With PBEsol, we obtain for HfZrWMo3 (space group R3m) (+3% biaxial strain in the (0001) plane) a volume of 18.3 Å³ per atom.

Calculations on tetragonal SnO with rev-vdW-DF2 yield a volume of 17.9 Å³ per atom. In the lab, it shows a volume of 17.48 Å³/atom (diffraction).

With HSE06@PBE, we obtain for MgZn5S6 (space group P3m1) a calculated bandgap of 3.64 eV.

With vdW-DF2, we obtain for CuPt-ordered GaP₀.₅As₀.₅ (space group No. 160) (+1.5% biaxial strain in the (11-20) plane) a frequency of the lowest Γ-point optical mode (negative values denote imaginary frequencies) of 68.19 cm^-1.